Computed values

Formula	Symmetry	Case	Method	Result	expt.
Sr2CuO3	Immm	-	r²SCAN+U	calculated band gap 1.74 eV	optical gap 1.5 eV (roughly, the absorption edge, at an unstated temperature)
hexagonal Re3WC2	#187	-	r2SCAN	net magnetic moment 0.00 μB per atom	-
tetragonal Rh2GaO6	#136	neutral O-site vacancy (V_O)	r2SCAN	change of the net moment by a vacancy 0.47 μB	-
triclinic ordered CsSbTe0.25S1.75	#2	-	r²SCAN+rVV10	volume 33.5 Å³ per atom	-